Calculated properties

* WTeO$_{6}$ (#99): hybrid DFT (HSE06) calculated bandgap 1.86 eV
* Li-Cd compound Li$_{2}$Cd$_{5}$ (#127): PET-OMAD-S (machine-learned potential) bulk modulus 43 GPa
* AlPN2 (C2/m): DFT (LDA) (remark: without LO-TO splitting) highest phonon wavenumber at q = 0 (without LO–TO splitting) 980 cm-1
* KTlCrO$_{3}$ (potassium thallium chromium oxide) (#63): PBE+U highest spin moment of any atom 2.040 Bohr magnetons
* Li$_{2}$W$_{2}$O$_{7}$ (lithium tungsten oxide) (#2), (001) in-plane biaxial strain of -1%: GLLB-SC calculated bandgap 5.73 eV; vs measured: unstrained Li2W2O7 (P-1): band gap 4.03 eV (powder, UV-Vis diffuse reflectance)
* VSi (vanadium silicide) (#65), with the lattice vectors of TiSi: AM05 lowest zone-centre optic mode frequency (negative when imaginary) 89.67 cm-1
* MoSeTe (#31): DFT (PBE) calculated density 7.695 g cm⁻³, mean nearest-neighbor separation 2.593 Å, lattice parameter a 3.397 Å, b 5.821 Å, unit-cell parameter c 6.602 Å, mean Mo-site bond distance (CN = 6) 2.630 Å
* Mn-Ga compound MnGa$_{4}$ (#229), +3.6% biaxial strain parallel to (001), zero out-of-plane strain: DFT (PBEsol) mean nearest-neighbor separation 2.447 Å, shortest Mn nearest-neighbour distance 2.447 Å, first-shell Mn bond distance (max.) 2.447 Å
* W3MoO12 (P4), -1.5% biaxial strain in the (001) plane: DFT (PBE) (remark: without LO-TO splitting) highest phonon wavenumber at q = 0 (without LO–TO splitting) 1033 cm-1
* CoNiO$_{2}$ (cobalt nickel oxide) (#10): SevenNet-l3i5 (machine-learned potential) (remark: doubtful: it relaxed to a cell whose proportions differ from the given one's by over 8%) cell volume per atom 9.6 Å³ per atom
* chalcopyrite ZnSiAs$_{2}$ (#122): PBE0@PBE calculated bandgap 2.40 eV; vs measured: band gap 1.7 eV (chalcopyrite, 300 K, direct)
* Ti5Pt5Ge3Si2 (R3m), +1.2% biaxial strain in the (0001) plane: DFT (PBEsol) average electron effective mass 0.53 m_0